Calculated properties

## ordered TiGe₀.₅Si₁.₅ (P4/mmm, No. 123)
HSE06 results
volume: 14.5 Å³ per atom

## ZrTa2W3 (P4/mmm)
HSE06 results
volume: 17.4 Å³ per atom

## B20 RhGe
r²SCAN results
volume: 14.8 Å³ per atom
observed: RhGe (Pnma): volume 15.01 Å³/atom (diffraction)

## BaAuSn₃ (I4mm, No. 107)
HSE06 results
volume: 28.5 Å³ per atom
observed: volume 27.75 Å³/atom (293 K, diffraction)